First-principles data

| Compound | Symmetry | Case | Method | Remark | Result | measured |
|---|---|---|---|---|---|---|
| CsCl-type RuSi | - | - | DFT (r2SCAN) | - | average DOS within approximately ±0.4 eV of the Fermi level 0.132 states/eV per atom | - |
| NiZr | P21/m | - | optB88-vdW | - | average DOS within approximately ±0.4 eV of the Fermi level 0.800 states/eV per atom | - |
| δ-Pd2Al3 | P-3m1 | - | r2SCAN+rVV10 | - | average DOS within approximately ±0.4 eV of the Fermi level 0.220 states/eV per atom | - |
| Nb4Se3S3 | Pm | m/n superlattice, m = 1, n = 1 | TASK | doubtful: the cell's symmetry or starting geometry may have kept it from a lower structure | average DOS within approximately ±0.4 eV of the Fermi level 0.429 states/eV per atom | - |
| ScCoC2 | Amm2 | - | WC | - | average DOS within approximately ±0.4 eV of the Fermi level 0.432 states/eV per atom | - |
| TaPd2Ni | I4/mmm | - | WC | - | average DOS within approximately ±0.4 eV of the Fermi level 0.467 states/eV per atom | - |
| RhPt2Al2 | Cmmm | - | DFT-LDA | - | average DOS within approximately ±0.4 eV of the Fermi level 0.275 states/eV per atom | - |
| HgCu2SbS4 | I-42m | - | DFT (PBEsol) | doubtful: the average over energy may be far from the value at the Fermi level itself, and can even change the other way | average DOS within approximately ±0.4 eV of the Fermi level 0.323 states/eV per atom | - |
| BaAgS2 | Cmcm | - | TM | - | average DOS within approximately ±0.4 eV of the Fermi level 0.388 states/eV per atom | - |
| ZrCd6 | Fm-3m | - | DFT (r2SCAN) | - | average DOS within approximately ±0.4 eV of the Fermi level 0.755 states/eV per atom | - |
| C15 ZrV2 | Fd-3m | - | vdW-DF2 | - | average DOS within approximately ±0.4 eV of the Fermi level 2.122 states/eV per atom; Hill shear modulus 8.33 GPa; VRH-averaged elastic modulus E 24.47 GPa; elastic stiffness coefficient c11 142.2 GPa; elastic stiffness coefficient c12 122.7 GPa; elastic stiffness coefficient c44 7.51 GPa | Young's modulus = 54.5 GPa (resonant ultrasound spectroscopy) |
| D022 VNi3 | I4/mmm | - | DFT (r2SCAN) | - | average DOS within approximately ±0.4 eV of the Fermi level 0.758 states/eV per atom | - |
| CrV2C | Cmcm | - | revTPSS | - | average DOS within approximately ±0.4 eV of the Fermi level 0.677 states/eV per atom | - |
| Mn2Cu5Ni5 | Pmc21 | m/n superlattice, m = 2, n = 2 | DFT (r2SCAN) | - | average DOS within approximately ±0.4 eV of the Fermi level 0.700 states/eV per atom; near-E_F spin polarization -47.92 %; max. atomic spin moment m_s 3.767 μ_B | - |
| Sc3CuPt | P2/c | m/n superlattice, m = 2, n = 2 | r2SCAN+SOC | - | average DOS within approximately ±0.4 eV of the Fermi level 0.761 states/eV per atom | - |
| CoIrAl2 | P4/mmm | m/n superlattice, m = 2, n = 2 | DFT (r2SCAN) | doubtful: the average over energy may be far from the value at the Fermi level itself, and can even change the other way | average DOS within approximately ±0.4 eV of the Fermi level 0.239 states/eV per atom | - |
| ScTiAu2 | P2/m | m/n superlattice, m = 2, n = 2 | DFT (PBEsol) | - | average DOS within approximately ±0.4 eV of the Fermi level 0.879 states/eV per atom; near-E_F spin polarization 8.13 %; Hill shear modulus 30.40 GPa; VRH-averaged elastic modulus E 84.56 GPa; max. atomic spin moment m_s 0.707 μ_B; ν (Hill average) 0.391 | - |
| Co2NiCuAl4 | Pmm2 | - | DFT (PBEsol) | - | average DOS within approximately ±0.4 eV of the Fermi level 0.429 states/eV per atom | - |
| V2Ru4ZnSi | P4/nmm | m/n superlattice, m = 2, n = 2 | DFT (PBEsol) | - | average DOS within approximately ±0.4 eV of the Fermi level 0.338 states/eV per atom | - |
| NiMoAs2 | P63/mmc | - | DFT-LDA | - | average DOS within approximately ±0.4 eV of the Fermi level 0.441 states/eV per atom | - |
| La2ScGaC | P4/mmm | - | DFT (PBEsol) | - | average DOS within approximately ±0.4 eV of the Fermi level 0.699 states/eV per atom | - |
| In2SeS | P4/nmm | 2 + 2 superlattice | SG4 | - | average DOS within approximately ±0.4 eV of the Fermi level 0.441 states/eV per atom | - |
| TiCoNiAl2 | Pc | m/n superlattice, m = 2, n = 2 | DFT (r2SCAN) | - | average DOS within approximately ±0.4 eV of the Fermi level 0.757 states/eV per atom; near-E_F spin polarization -17.06 %; max. atomic spin moment m_s 1.163 μ_B | - |
| A15 Cr3Pt | Pm-3n | - | DFT (PBEsol) | - | average DOS within approximately ±0.4 eV of the Fermi level 1.368 states/eV per atom | - |